YbIrSi (Pnma): calculated and measured properties

Volume. Calculations give 17.44 Å³/atom with DFT (r2SCAN). Measurements give 17.10 Å³/atom (diffraction).